Computed values

DFT (r2SCAN) run on monoclinic Ca₂FeCo₃Si₂P₂ (C2, No. 5), +2.4% biaxial strain in the (001) plane, other dimensions held finished: DOS near EF (about ±0.2 eV) = 0.450 states/eV per atom, energy difference ΔE with respect to the unstrained lattice = 13.42 meV per atom, average in-plane stress (tensile positive) = 5.776 GPa
DFT (LDA) run on LuCoC2 (Amm2), +2.25% shear strain between [001] and [010] finished: DOS near EF (about ±0.2 eV) = 0.398 states/eV per atom
r²SCAN+SOC run on trigonal MnHgSeTe (P3m1, No. 156) (remark: not the ground state) finished: DOS near EF (about ±0.2 eV) = 0.023 states/eV per atom, maximum local spin moment = 4.466 μ_B, highest atom-resolved orbital moment mL in absolute value = 0.016 μ_B
DFT (PBEsol) run on VZn3 (Pm-3m) finished: DOS near EF (about ±0.2 eV) = 0.474 states/eV per atom, Fermi velocity averaged over the Fermi surface = 3.751 10⁵ m/s
DFT (LDA) run on ZrPd2Au (I4/mmm), at 20 GPa finished: DOS near EF (about ±0.2 eV) = 0.291 states/eV per atom, Fermi velocity averaged over the Fermi surface = 6.357 10⁵ m/s
DFT (r2SCAN) run on orthorhombic BaCuZn₂Ga (Imm2, No. 44) finished: DOS near EF (about ±0.2 eV) = 0.446 states/eV per atom, isotropically averaged Drude plasma energy = 4.321 eV, bulk resistivity × MFP, directional mean = 17.63 10⁻¹⁶ Ω m²
DFT (LDA) run on tetragonal ZnSnBi₂ (I-42d, No. 122), +1.5% uniaxial strain along [001], other dimensions held finished: DOS near EF (about ±0.2 eV) = 0.122 states/eV per atom, energy difference ΔE with respect to the unstrained lattice = 1.436 meV per atom, applied uniaxial stress (σ > 0 for tension) = 0.914 GPa
DFT (r2SCAN) run on MnCu4In (F-43m), +3% uniaxial strain along [110], other dimensions held finished: DOS near EF (about ±0.2 eV) = 0.332 states/eV per atom, spin polarization around the Fermi energy = 20.79 %, maximum local spin moment = 4.333 μ_B, energy difference ΔE with respect to the unstrained lattice = 7.078 meV per atom, applied uniaxial stress (σ > 0 for tension) = 5.350 GPa; vs experiment: unstrained MnCu4In (P63mc): ordered moment = 4.5 μB (for Mn, at 22 K, by neutron diffraction)
DFT (r2SCAN) run on orthorhombic SnC₅Si₂ (Amm2, No. 38) finished: DOS near EF (about ±0.2 eV) = 0.193 states/eV per atom
LDA (VWN) run on orthorhombic ZnYAl₄ (Immm, No. 71) finished: DOS near EF (about ±0.2 eV) = 0.349 states/eV per atom
hybrid DFT (HSE06) run on inverse Heusler Mn₂FeGa (F-43m, No. 216), -2% biaxial strain in the (001) plane finished: DOS near EF (about ±0.2 eV) = 0.372 states/eV per atom, spin polarization around the Fermi energy = -41.33 %, maximum local spin moment = 4.325 μ_B
DFT (r2SCAN) run on tetragonal Pd₈Te (I4/mmm, No. 139), -2% uniaxial strain along [001] finished: DOS near EF (about ±0.2 eV) = 0.956 states/eV per atom, energy difference ΔE with respect to the unstrained lattice = 1.096 meV per atom, applied uniaxial stress (σ > 0 for tension) = -1.140 GPa
hybrid DFT (HSE06) run on hexagonal LiBC (P-6m2, No. 187) finished: DOS near EF (about ±0.2 eV) = 0.032 states/eV per atom
DFT (r2SCAN) run on rhombohedral NiTe (R-3m, No. 166), +1% uniaxial strain along [1-100] finished: DOS near EF (about ±0.2 eV) = 0.660 states/eV per atom, Fermi velocity averaged over the Fermi surface = 5.162 10⁵ m/s
rMS-RPBEl run on monoclinic TaVSi₄ (Cm, No. 8), on the lattice of TaNbSi4 finished: DOS near EF (about ±0.2 eV) = 0.609 states/eV per atom
DFT (PBEsol) run on tetragonal Nb₄N₅ (I4/m, No. 87), +1.6% biaxial strain in the (001) plane finished: DOS near EF (about ±0.2 eV) = 0.237 states/eV per atom, energy difference ΔE with respect to the unstrained lattice = 10.60 meV per atom, average in-plane stress (tensile positive) = 9.105 GPa
DFT (r2SCAN) run on cubic PtRuAl₂ (Fm-3m, No. 225) finished: DOS near EF (about ±0.2 eV) = 0.273 states/eV per atom, Fermi velocity averaged over the Fermi surface = 4.817 10⁵ m/s, isotropically averaged Drude plasma energy = 4.417 eV, bulk resistivity × MFP, directional mean = 20.36 10⁻¹⁶ Ω m²
TM run on tetragonal ZrNbSb (I4/mmm, No. 139) finished: DOS near EF (about ±0.2 eV) = 0.569 states/eV per atom
DFT (PBEsol) run on rhombohedral Au₂Ag₂SnSb (R3m, No. 160) finished: DOS near EF (about ±0.2 eV) = 0.315 states/eV per atom, modulus of rigidity (Hill average) = 7.99 GPa, Young's modulus (Voigt–Reuss–Hill average) = 23.26 GPa, second-order elastic constant C11 = 90.05 GPa, second-order elastic constant C12 = 79.07 GPa, second-order elastic constant C13 = 85.29 GPa
BLYP run on hexagonal MgRhSi (P-62m, No. 189) finished: DOS near EF (about ±0.2 eV) = 0.399 states/eV per atom
r²SCAN-L run on CaPd2Au4 (I4/mmm) finished: DOS near EF (about ±0.2 eV) = 0.338 states/eV per atom
HSE12s+SOC run on tetragonal BaAgN₂ (P4/mmm, No. 123) finished: DOS near EF (about ±0.2 eV) = 0.556 states/eV per atom, Fermi velocity averaged over the Fermi surface = 2.909 10⁵ m/s
HISS run on tetragonal Y₂BiO₂ (I4/mmm, No. 139), +4.5% uniaxial strain along [100], other dimensions held finished: DOS near EF (about ±0.2 eV) = 0.108 states/eV per atom, applied uniaxial stress (σ > 0 for tension) = 6.016 GPa
HSEsol run on tetragonal Nb₂S (P4/nmm, No. 129), +3% uniaxial strain along [110], other dimensions held finished: DOS near EF (about ±0.2 eV) = 0.485 states/eV per atom